MEAM (force field) run on B1 aluminum nitride, -3% biaxial strain in the (110) plane finished: cell volume per atom = 8 Å³/atom [experimental value: unstrained AlN (P63mc): volume = 10.43 Å³/atom (diffraction)]
GGA-PBEsol run on RhIn₂ in Fm-3m finished: lowest optical phonon frequency at Γ (imaginary shown as negative) = 144.2 cm⁻¹, dimensionless electron–phonon coupling λ_el-ph = 0.332, electron MFP at 300 K = 12.65 nm
r2SCAN+SOC run on TaPd2 in Immm, -1.5% uniaxial strain along [001] finished: calculated bandgap = 0.0 eV
HISS+SOC run on SrPbSb₂O₄Cl₂ in Amm2 finished: transverse acoustic velocity v_T in polycrystalline form = 2.196 km s⁻¹, Debye temperature from elastic wave velocities = 274.8 K
PET-MAD-S 1.6 (machine-learned potential) run on disilicon dinitride oxide in Cmc2₁, -1.6% biaxial strain in the (100) plane finished: E(ε) − E(0) = 5.310 meV/atom, average of the two in-plane principal stresses (tension taken as positive) = -4.412 GPa
r²SCAN run on AcZn₂PN₄ in I-42m finished: cell volume per atom = 12 Å³/atom
GGA-PBEsol run on SrIrNiZn in R3m finished: electron-phonon resistivity at 300 K = 22 micro-ohm cm
optB86b-vdW run on SrCaLa₂Rh in P4/mmm finished: calculated bandgap = 0.0 eV
PET-OMat-S (machine-learned potential) run on Ba₂NiHg in R3m (remark: without LO-TO splitting) finished: maximum zone-center phonon frequency (no LO-TO splitting) = 130 cm⁻¹
r²SCAN run on Cs₃RbPd₂Se₄ in C2 (remark: doubtful: the k-mesh, or the interpolation on it, may be too coarse) finished: average high-frequency dielectric constant = 5.772
r²SCAN run on marcasite-type osmium diphosphide in Pnnm finished: heat of formation = -0.6 eV atom⁻¹ [experimental value: formation enthalpy = -33 kcal/mol (298 K)]
r2SCAN+rVV10 run on ZrW₂S₅Se in Cm finished: shortest Zr–neighbor distance in the first coordination shell = 2.466 Å, maximum first-shell bond length around zirconium = 2.669 Å